Computed values

[DFT (PBEsol)] SrWS₄ (#88): volume = 25.3 Å³/atom
[optPBE-vdW] YSH (#194): volume = 15.4 Å³/atom
[r2SCAN meta-GGA] VWCr₂ (#225): volume = 12.9 Å³/atom
[HSE06 hybrid DFT] BaCaSbH (#187): volume = 28.6 Å³/atom
[r2SCAN+rVV10] Au₅Sn (#155), pressurized to 20 GPa: volume = 16.3 Å³/atom; vs experimental value: Au5Sn (R32) at ambient pressure: volume 17.88 Å³/atom (diffraction)
[MACE-MPA-0 (machine-learned potential)] MgAgO2 (Cmmm): volume = 11.4 Å³/atom
[r2SCAN meta-GGA] α-Bi₂O₃ (#14), pressurized to 15 GPa: volume = 14.2 Å³/atom; vs experimental value: Bi2O3 (P21/c) at ambient pressure: volume 16.51 Å³/atom (diffraction)
[DFT-LDA] As4Se3SBr4 (Cm): volume = 24.3 Å³/atom
[MACE-MPA-0+D3(BJ) (machine-learned potential)] MgZn₅SSe₅ (#6): volume = 22.8 Å³/atom
[optB86b-vdW] Ni6SiGa (P4/mmm): volume = 10.9 Å³/atom
[PET-OMAD-S (machine-learned potential)] Ca₂LuWO₆ (#12): volume = 12.7 Å³/atom
[DFT (PBEsol)] Cs2MoO2S2 (C2/c), -3.6% biaxial strain in the (001) plane: volume = 27.0 Å³/atom
[HISS] Zr₂Ti₂C₃ (#166): volume = 13.1 Å³/atom
[DFT (PBEsol)] Al₆P₅As (#21), pressurized to 1 GPa: volume = 20.6 Å³/atom
[DFT (PBEsol)] ScPdPtZn (#216): volume = 15.5 Å³/atom
[r2SCAN+SOC] ScLaPt₂Al₂ (#164): volume = 20.2 Å³/atom
[rVV10] Y₂H₂SeS₃ (#6), uniaxial [010] strain of +0.75%: volume = 22.3 Å³/atom
[DFT-LDA] K₂HgPbO₄ (#10): volume = 15.0 Å³/atom
[PET-OMAD-S (machine-learned potential)] Ti₃Ta₆Mo₂W (#71): volume = 16.7 Å³/atom
[PET-OMat-S (machine-learned potential)] ordered Sc₀.₇₅In₀.₂₅N (#221), pressurized to 3 GPa: volume = 11.8 Å³/atom
[DFT (PBEsol)] In₂SeI₄ (#139): volume = 38.0 Å³/atom
[r2SCAN+D3(BJ)-ATM] LuHAt₂ (#194), pressurized to 4 GPa: volume = 24.6 Å³/atom
[r2SCAN meta-GGA] Rh₂PtCu₃ (#38): volume = 13.0 Å³/atom
[DFT (PBEsol)] Ti₂Al (#189): volume = 16.3 Å³/atom
[DFT (PBEsol)] ordered Mg₀.₅Hg₀.₅S (#12): volume = 23.9 Å³/atom
[PET-OMat-S (machine-learned potential)] rock-salt ScS (#225), uniaxial [110] strain of +3.6%: volume = 18.0 Å³/atom; vs experimental value: unstrained ScS (Fm-3m): volume 17.23 Å³/atom (diffraction)
[optB88-vdW] BaMgAg₂Au (#44): volume = 24.9 Å³/atom
[PET-OMat-S (machine-learned potential)] InAl₃P₃As (#38): volume = 22.8 Å³/atom
[r2SCAN+rVV10] Ti3MoCuNi (I4/mmm), -1% biaxial strain in the (110) plane: volume = 14.2 Å³/atom
[r2SCAN meta-GGA] SrH₄O₂BrCl (#8): volume = 18.1 Å³/atom
[HSE06 hybrid DFT] BaHfAs2O8 (P-3): volume = 15.9 Å³/atom
[r2SCAN meta-GGA] InGa3Sb2As2 (R3m): volume = 27.2 Å³/atom